formula	space group	system	method	result	experiment
VPdS2	R-3m	-	AM05	electronic density of states near the Fermi level (within about 0.2 eV) 0.329 states/eV per atom; average band velocity magnitude at E_F 4.352 10⁵ m/s; unscreened plasma energy averaged over polarisation directions 3.281 eV; ħω_p,ab 3.861 eV; intraband plasma energy for polarisation parallel to the c axis 1.576 eV; orientation-averaged ρλ product 23.61 10⁻¹⁶ Ω m²	-
ZrTi2O	Cmmm	-	OFR2	electronic density of states near the Fermi level (within about 0.2 eV) 0.609 states/eV per atom; average band velocity magnitude at E_F 2.958 10⁵ m/s	-
CeCuGe	P6_3/mmc	-0.8% biaxial strain in the (0001) plane	AM05+SOC	electronic density of states near the Fermi level (within about 0.2 eV) 2.805 states/eV per atom; max. atomic spin moment m_s 0.627 Bohr magnetons; largest absolute orbital contribution to an atom's magnetic moment 0.429 Bohr magnetons	unstrained CeCuGe (P63/mmc): ordered moment = 1.11 μB (for Ce, 1.5 K, neutron powder diffraction)
Mg2Ti2Pd	I4/mmm	-	r2SCAN	electronic density of states near the Fermi level (within about 0.2 eV) 1.100 states/eV per atom	-
VPd2Pt	P4/mmm	-1.6% biaxial strain in the (100) plane	rSCAN	electronic density of states near the Fermi level (within about 0.2 eV) 0.887 states/eV per atom; average band velocity magnitude at E_F 2.872 10⁵ m/s; spin polarization near the Fermi level 71.23 %; max. atomic spin moment m_s 1.641 Bohr magnetons	-
InGa3NAs3	Pm	+1% biaxial strain in the (010) plane	r2SCAN	electronic density of states near the Fermi level (within about 0.2 eV) 0.037 states/eV per atom; strain-induced change in total energy 2.328 meV atom⁻¹; mean biaxial stress (tension positive) 1.763 GPa	-
ScNi2Si	P6_3/mmc	-	HISS	electronic density of states near the Fermi level (within about 0.2 eV) 0.355 states/eV per atom	-
LaCuSb	I41md	-	HISS	electronic density of states near the Fermi level (within about 0.2 eV) 0.517 states/eV per atom	-
LuCuSi	P6_3mc	-	r2SCAN+SOC	electronic density of states near the Fermi level (within about 0.2 eV) 0.180 states/eV per atom	-
TaS	R-3m	-	PBEsol	electronic density of states near the Fermi level (within about 0.2 eV) 0.878 states/eV per atom; average band velocity magnitude at E_F 5.219 10⁵ m/s	-
W2TiSiC4	P3m1	+2% biaxial strain in the (0001) plane, other dimensions held	r2SCAN+rVV10	electronic density of states near the Fermi level (within about 0.2 eV) 0.486 states/eV per atom	-
ScRuNiGa	F-43m	-	r2SCAN	electronic density of states near the Fermi level (within about 0.2 eV) 0.252 states/eV per atom; average band velocity magnitude at E_F 3.925 10⁵ m/s	-
Ti2InN	R-3m	-	r2SCAN-L	electronic density of states near the Fermi level (within about 0.2 eV) 0.619 states/eV per atom; average band velocity magnitude at E_F 2.485 10⁵ m/s	-
NbRh2Zn	I4/mmm	-	HSE06	electronic density of states near the Fermi level (within about 0.2 eV) 0.275 states/eV per atom; average band velocity magnitude at E_F 7.102 10⁵ m/s; Voigt–Reuss–Hill shear modulus 90.34 GPa; polycrystalline Young's modulus (Hill) 239.7 GPa; C11 296.7 GPa; C12 182.4 GPa	-
FeSi2	Fm-3m	+3.6% biaxial strain in the (001) plane, other dimensions held	MS2	electronic density of states near the Fermi level (within about 0.2 eV) 0.966 states/eV per atom; average band velocity magnitude at E_F 3.853 10⁵ m/s; strain-induced change in total energy 35.51 meV atom⁻¹; mean biaxial stress (tension positive) 11.54 GPa	-
LaPd4Cu	Cmmm	-	r2SCAN	electronic density of states near the Fermi level (within about 0.2 eV) 0.422 states/eV per atom; unscreened plasma energy averaged over polarisation directions 3.729 eV; orientation-averaged ρλ product 18.60 10⁻¹⁶ Ω m²	-